Calculated properties

formula & symmetry & method & atomic volume [A^3/atom] & lab value \\
\hline
rock-salt MnO & Fm-3m, #225 & r2SCAN+rVV10 & 10.6 & volume = 10.98 Å³/atom (diffraction) \\